First-principles data

Q: What does PET-OMAD-S (machine-learned potential) give for ReRh (space group P4/mmm) (+2% uniaxial strain along [110])?
A: The volume is 14.0 Å³/atom.

Q: What does GFN1-xTB (tight binding) give for α-silicon nitride (space group P31c, #159) ((0001)-plane biaxial strain: -3%)?
A: The volume is 11.0 Å³/atom.
When unstrained Si3N4 (P31c) is measured, the volume is 10.49 Å³/atom (diffraction).

Task: estimate the DFT (PBE) result for NbTi3Al4 (space group P4/mmm).
Answer: density of states within about 0.2 eV of the Fermi level 0.699 states/eV per atom

Task: estimate the PET-OMat-S (machine-learned potential) result for TiNb2N3 (space group I4/mmm) (+2% uniaxial strain along [110]).
Answer: volume 10.8 Å³/atom

Task: estimate the PBE+D3 result for wurtzite cadmium selenide.
Answer: volume 28.8 Å³/atom
Experimentally, it has a volume of 28.05 Å³/atom (diffraction).

Q: What does r2SCAN meta-GGA give for Ag3Li3SbAs (space group P3m1, #156) (remark: doubtful: it includes the strain energy of another functional's geometry)?
A: The energy of formation is -0.37 eV/atom.

Q: What does rigid-ion Morse (force field) give for Cu2MgSiO4 (space group P-3m1, #164) (pressurized to 2 GPa)?
A: The volume is 10.8 Å³/atom.

Task: estimate the HSEsol result for SnRu2PbO6 (space group P4/mmm, #123) (remark: doubtful).
Answer: net moment 0.40 μB/atom

Task: estimate the LAK result for VHfSe4 (space group Pc, #7).
Answer: net moment 0.17 μB/atom

Q: What does DFT-LDA give for SnSi2Ge3 (space group P3m1) (+0.5% uniaxial strain along [0001]) (remark: without LO-TO splitting)?
A: The top optical phonon is 392 cm-1.

Q: What does r2SCAN+D3(BJ) give for AgInOSe (space group Pmm2)?
A: The density of states within about 0.2 eV of the Fermi level is 0.187 states/eV per atom and the mean Fermi velocity is 3.966 10⁵ m/s.

Q: What does DFT (PBE) give for InSc2N3 (space group P-3m1, #164)?
A: The density is 5.674 g/cm³ and the mean distance to the nearest neighbour is 2.273 Å.

Task: estimate the r2SCAN meta-GGA result for HgMgAg2As2S6 (space group P1, #1) (+1.5% uniaxial deformation along [100], cell otherwise fixed).
Answer: mean electron mass 0.52 m_e

Task: estimate the PET-OMat-S (machine-learned potential) result for a sheet of WNbS3Se (+0.75% uniaxial strain in its plane, at right angles to a shortest lattice vector).
Answer: energy relative to the unstrained cell 0.484 meV/atom and uniaxial stress, positive in tension 0.673 N/m

Q: What does HSE06 hybrid DFT give for NbVO4 (space group Pmma, #51)?
A: The largest spin moment on one atom is 1.158 μB.

Q: What does optB88-vdW give for ordered Hf0.25Ti0.75O2 (space group P2, #3)?
A: The calculated band gap is 2.79 eV.

Task: estimate the MACE-MPA-0 (machine-learned potential) result for TaTi3Si4 (space group Pmmm) (-2.4% biaxial strain in the (100) plane).
Answer: energy relative to the unstrained cell 8.904 meV/atom and mean in-plane stress, positive in tension -3.893 GPa

Q: What does mBJ give for ordered Sn0.5Ge0.5O (space group Cmc21, #36)?
A: The calculated smallest direct gap is 2.671 eV.

Q: What does DFT (PBE) give for 19H-silicon carbide (space group P3m1, #156) ((0001)-plane biaxial strain: +3%)?
A: The volume is 11.1 Å³/atom.
When unstrained SiC (P3m1) is measured, the volume is 10.34 Å³/atom (diffraction).

Task: estimate the PET-OMat-S (machine-learned potential) result for MnCd3O4 (space group Pm-3m, #221).
Answer: volume 13.2 Å³/atom

Task: estimate the WC result for ZrSiO4 (space group I41/amd).
Answer: hole mass (harmonic mean over directions) 2.198 m_e

Q: What does DFT (PBE) give for Ge3Hf3N8 (space group C2, #5)?
A: The calculated band gap is 1.81 eV.

Q: What does LAK give for SrZrO3 (space group Pm-3m) (on the lattice of SrTiO3)?
A: The mean electron mass is 0.46 m_e.

Task: estimate the DFT (PBEsol) result for Nb4LiNa3O12 (space group C2, #5) ((001)-plane biaxial strain: +1.5%).
Answer: volume 13.8 Å³/atom

Task: estimate the AM05 result for sulphur (space group Pm-3m, #221) (uniaxial strain ∥ [111]: +1.5%).
Answer: density of states within about 0.2 eV of the Fermi level 0.448 states/eV per atom and mean Fermi velocity 15.11 10⁵ m/s

Task: estimate the PET-OMat-S (machine-learned potential) result for SnV3Nb3Ge (space group Pmm2, #25).
Answer: lowest optical phonon at the zone centre (negative if imaginary) 97.26 cm⁻¹

Task: estimate the DFT (PBE) result for Ni3FeB4 (space group Cm, #8) (+2.25% [010]/[001] shear strain).
Answer: net moment 0.08 μB/atom

Task: estimate the DFT (PBEsol) result for a free-standing 2D crystal of Sn2Hf2TeS3Se4 (under an in-plane biaxial strain of +1%).
Answer: energy relative to the unstrained cell 1.898 meV/atom and mean in-plane stress, positive in tension 0.702 N/m

Q: What does MACE-MPA-0 (machine-learned potential) give for ZnCdMg2O4 (space group P4/mmm, #123) ((110)-plane biaxial strain: +1%) (remark: without LO-TO splitting)?
A: The top optical phonon is 522 cm-1.

Task: estimate the SevenNet-l3i5 (machine-learned potential) result for AlIn5N6 (space group R3, #146).
Answer: energy of formation -0.17 eV/atom

Q: What does DFT (PBE) give for ZnGeSi2P4 (space group I-4)?
A: The density is 3.282 g/cm³, the mean distance to the nearest neighbour is 2.311 Å, the lattice constant a is 5.692 Å, the lattice constant c is 9.934 Å and the mean distance from the Zn site to its 4 nearest neighbours is 2.427 Å.

Q: What does DFT (PBE) give for Zr2NCl (space group P-6m2)?
A: The volume is 15.2 Å³/atom.